At the DFT (PBEsol) level, NaAlSi (P4/nmm) shows a volume of 20.5 Å³ per atom. In experiments on it, the volume is 21.03 Å³/atom (diffraction). According to PET-OMat-S (machine-learned potential), La1 Zn1 (Pm-3m) has a volume of 26.6 Å³ per atom. Experimentally, it has a volume of 26.37 Å³/atom (diffraction). According to r2SCAN meta-GGA, F1 Li2 (P-3m1) has a volume of 11.8 Å³ per atom. According to GFN1-xTB (tight binding), B3N2As (I-4m2) (-3% uniaxial strain along [100]) has a volume of 8.1 Å³ per atom. According to PET-OMAD-S (machine-learned potential), rock-salt AgBr (Fm-3m) (P = 6 GPa) has a volume of 20.8 Å³ per atom. When AgBr (Fm-3m) at ambient pressure is measured, the volume is 24.04 Å³/atom (diffraction). At the DFT-LDA level, Zr3Al (Pm-3m) (at 2 GPa) shows a volume of 19.4 Å³ per atom. In experiments on Zr3Al (Pm-3m) at ambient pressure, the volume is 21.18 Å³/atom (diffraction). At the SCC-DFTB (tight binding) level, hcp Ag (ε_[1-100] = +2%, uniaxial) shows a volume of 19.4 Å³ per atom. When unstrained Ag (P63/mmc) is measured, the volume is 17.81 Å³/atom (diffraction). At the MEAM (force field) level, wurtzite AlN (P63mc) (-2.25% uniaxial strain along [11-20]) shows a volume of 10.4 Å³ per atom. In the lab, unstrained AlN (P63mc) shows a volume of 10.43 Å³/atom (diffraction). According to DFT-LDA, C2 Nb1 Ti1 (P4/mmm) has a volume of 10.3 Å³ per atom. At the PET-OMAD-S (machine-learned potential) level, Ga1 H1 Sn1 Sr1 (P3m1) shows a volume of 21.2 Å³ per atom. Experimentally, Ga1 H1 Sn1 Sr1 (P3m1) has a volume of 22.59 Å³/atom (diffraction). At the DFT (PBEsol) level, diamond cubic Sn shows a volume of 35.0 Å³ per atom. Experiment gives it a volume of 34.19 Å³/atom (diffraction). At the DFT (PBEsol) level, osbornite (TiN) shows a volume of 9.3 Å³ per atom. In experiments on it, the volume is 9.51 Å³/atom (diffraction). At the revPBE level, NaYSe2 (R-3m) (-1.6% biaxial strain in the (0001) plane) shows a volume of 26.3 Å³ per atom. At the DFT (PBEsol) level, Al2 Co1 Cu1 (Fm-3m) shows a volume of 12.0 Å³ per atom. According to PET-MAD-S 1.6+D3(BJ) (machine-learned potential), rock-salt NaF (Fm-3m) (-0.5% (001) biaxial strain) has a volume of 11.8 Å³ per atom. Experiment gives unstrained NaF (Fm-3m) a volume of 12.49 Å³/atom (341 K, diffraction). According to vdW-DF, rock-salt CaTe (Fm-3m) (-1% (111) biaxial strain) has a volume of 33.7 Å³ per atom. When unstrained CaTe (Fm-3m) is measured, the volume is 31.93 Å³/atom (diffraction). At the DFT (PBE) level, C2 Mo1 V1 (R-3m) shows a volume of 9.7 Å³ per atom. According to DFT (PBE), Lu (P6_3/mmc) (P = 1 GPa) has a volume of 28.5 Å³ per atom. Experiment gives Lu (P63/mmc) at ambient pressure a volume of 29.50 Å³/atom (diffraction). According to MACE-MPA-0 (machine-learned potential), Li2 N2 Zr1 (P-3m1) (+0.8% (0001) biaxial strain) has a volume of 10.5 Å³ per atom. According to DFT (PBE), breithauptite (NiSb) has a volume of 17.6 Å³ per atom. When NiSb (P63/mmc) is measured, the volume is 17.22 Å³/atom (diffraction). According to PET-OMat-S (machine-learned potential), SiSn (P-6m2) (+1.5% biaxial strain in the (0001) plane) has a volume of 28.6 Å³ per atom. At the EAM (force field) level, ordered W0.6Mo0.4 (R-3m) shows a volume of 15.9 Å³ per atom. At the DFT (PBE) level, Al2PN (P-4m2) shows a volume of 15.1 Å³ per atom. At the DFT-LDA level, Pb1 S2 Y1 (P4/mmm) shows a volume of 22.5 Å³ per atom. According to DFT-LDA, rock-salt LiCl (Fm-3m) has a volume of 15.4 Å³ per atom. Experimentally, LiCl (Fm-3m) has a volume of 17.00 Å³/atom (diffraction). At the DFT (PBEsol) level, Hf3TiN4 (Pm-3m) shows a volume of 11.0 Å³ per atom. According to WC, K2NiF4-type Sr2TiO4 (-1% (001) biaxial strain) has a volume of 13.3 Å³ per atom. Measurements on unstrained Sr2TiO4 (I4/mmm) find a volume of 13.58 Å³/atom (diffraction). According to DFT-LDA, LiC (Immm) has a volume of 10.8 Å³ per atom. In experiments on it, the volume is 11.99 Å³/atom (diffraction). According to DFT (PBEsol), rock-salt LiF (+2% (111) biaxial strain) has a volume of 8.3 Å³ per atom. As measured, unstrained LiF (Fm-3m) has a volume of 8.17 Å³/atom (diffraction). According to optB86b-vdW, α-rhombohedral B (-2% (0001) biaxial strain) has a volume of 7.0 Å³ per atom. As measured, unstrained B (R-3m) has a volume of 7.32 Å³/atom (diffraction). According to PET-OMat-S (machine-learned potential), Ge1 Mo1 Si1 (P4/nmm) has a volume of 14.5 Å³ per atom. At the PET-MAD-S 1.6 (machine-learned potential) level, B1 PbS (+1.5% (111) biaxial strain) shows a volume of 27.1 Å³ per atom. When unstrained PbS (Fm-3m) is measured, the volume is 25.86 Å³/atom (120 K, diffraction).